DFT-PBEsol predicts that a substitutional chromium impurity at the tin site (Cr_Sn) in L12 Pd3Sn (1 of 8 replaced) has a substitution energy of 2.27 eV.

DFT-r2SCAN predicts that a (100)-oriented Pb4CdS5 surface (Immm, No. 71) (d_slab = 8.2 Å) has an electron affinity χ of 3.23 eV.

DFT-HSE06 gives a substitutional indium impurity at the zinc site (In_Zn) in stannite Cu2ZnSiS4 (1 of 4 replaced) (remark: doubtful) a total spin moment per cell of 0.500 μB and a maximum local spin moment of 0.169 μB.

DFT-r2SCAN predicts that CaZn4Al2 (I4/mmm, No. 139) has an a-axis lattice constant of 6.774 Å and a c of 5.192 Å.

HSE06+BSE predicts that Lu6TeO12 (R-3, No. 148) has a BSE refractive index at 589 nm of 1.988.

DFT-HSE06 gives a neutral Mn interstitial in SrMnTeO6 (P312) (27-atom cell, from the pure elements) (remark: doubtful: it includes the strain energy of another functional's geometry) an energy of formation of -1.17 eV.

DFT-PBEsol gives a (010)-oriented Cr4Fe surface (C2/m, No. 12) (d_slab = 8.0 Å) a workfunction of 5.03 eV.

HISS gives InGa3TeSe3 (Cm, No. 8) a calculated VBM–CBM gap of 1.68 eV.

DFT-HSE06 gives a neutral lanthanum-on-calcium antisite defect (La_Ca) in CaLaN4 (C2, No. 5) (24-atom host supercell) an average DOS within approximately ±0.4 eV of the Fermi level of 0.370 states/eV per atom.

PET-OMat-S (machine-learned potential) gives Au2Sn3 (R-3c, No. 167) (remark: without LO-TO splitting) a highest-frequency Γ mode without LO–TO splitting of 156 1/cm.

SCAN gives BaAl2B2O7 (R32) a calculated VBM–CBM gap of 5.20 eV. Experimentally, it has an optical gap of 6.19 eV.

MACE-MPA-0+D3(BJ) (machine-learned potential) gives scheelite-type PrAsO4 a volume per atom of 13.1 Å3/atom.